crystal, symmetry, case, functional, remark, theoretical VBM–CBM gap [eV], observed
TiMo2TaTe8, Pmm2, -, LDA, -, 0.00, -
ordered WS0.25Se1.75, P3m1, -, PBE+D3(BJ), -, 0.74, -
ZrNbAu2, Amm2, -, r2SCAN, -, 0.00, -
ordered Sn1.5Si1.5P4, P-6, -, PBE+D3(BJ), -, 0.00, -
NiCuSi4, P4/mmm, external pressure of 6 GPa, revTPSS, -, 0.00, -
InB3N3P, Pmm2, -, PBE0@PBE, "doubtful: the step to a band edge, which was taken from another method's bands, may not hold here", 2.15, -
K6MnO4, P6_3mc, -, PBEsol, -, 0.00, -
Rb4TiSe4, P-43m, -, optB88-vdW, -, 2.19, -
PbSiAs2, R3m, at 4.5 GPa, PBE0, "doubtful: the run may have ended in a false, metastable or unconverged electronic or spin state", 0.00, -
SiO2, P6222, "+1% uniaxial strain along [0001], other dimensions held", WC, -, 5.63, "unstrained SiO2 (quartz, P3121): band gap 9.0 eV (approximate)"
Ga3PAs2, I-4m2, -, LDA, -, 0.83, -
rock-salt AgCl, Fm-3m, -1% biaxial strain in the (001) plane, HSE06@PBE, -, 2.26, unstrained AgCl (Fm-3m): band gap 3.0 eV
La2YLuO6, P3m1, -, SCAN, -, 4.48, -
Ga2PSb, R3m, "-3.6% biaxial strain in the (11-20) plane, other dimensions held", PBEsol, doubtful: so small a gap may close between the k-points, 0.05, -
β-Ge3N4, P63/m, -2.4% biaxial strain in the (0001) plane, WC, -, 2.22, -
ZnSnO2, P4/nmm, -, PBE0, "doubtful: the step to a band edge, which was taken from another method's bands, may not hold here", 1.82, -
CeO2, P4_2/mnm, -, PBE, -, 1.95, "CeO2 (fluorite, Fm-3m): band gap 3.23 eV (diffuse reflectance)"
NbVN2, P-6, "+3% biaxial strain in the (0001) plane, other dimensions held", PBE, -, 0.00, -
Cs2RbI3, I4/mmm, uniaxially strained by -1.5% along [001], PBE+D3(BJ), -, 3.94, -
stannite Cu2HgGeS4, I-42m, -, PBEsol, doubtful: the gap is so narrow that the bands may be crossed or inverted, 0.03, "Cu2HgGeS4 (high-temperature orthorhombic, Pmn21): band gap 1.6 eV"
KIn2CP, P4mm, (110) in-plane biaxial strain of -2.25%, LDA, doubtful: it relaxed to a cell whose proportions differ from the given one's by over 8%, 0.00, -
NaSnSb, P4/nmm, -, WC, -, 0.00, -
PtPdCd2, C2/m, -, PBE, -, 0.00, -
ordered Ge0.125Si0.875, C2/m, "+1.5% equibiaxial strain in (010), other strain components zero", HSE06@PBE, -, 1.07, -
4H-GaN, P6_3mc, P63mc symmetry prior to optimization, PBEsol+D3(BJ), -, 1.30, "GaN (hexagonal): band gap 3.4 eV (298 K, direct, approximate)"
ordered Sn0.625Ge0.375, Cm, uniaxially strained by +2% along [010], rSCAN, -, 0.00, -
ordered Cd0.25Zn0.75S0.5Se0.5, Cmm2, (100) in-plane biaxial strain of +0.8%, PBE, -, 1.09, -
ordered In0.25Ga0.75N, Pm, uniaxially strained by -1% along [010], PBE, -, 0.80, "In0.25Ga0.75N (alloy, P63mc): band gap 2.55 eV (film, 105 nm, 295 K, optical transmission)"
InAlBi2, P-4m2, +1.6% biaxial strain in the (001) plane, HSE06, -, 0.00, -
TiNb3Cu6Al2, P-3m1, same cell size and shape as TiNb3Ru6Al2, PBEsol, -, 0.00, -
NiBr3, R-3, on the lattice of CrBr3, PBE, -, 0.00, -
SnCdSe2, -, "2D slab, same cell size and shape as SnHgSe2", HSE06@PBE, -, 2.26, -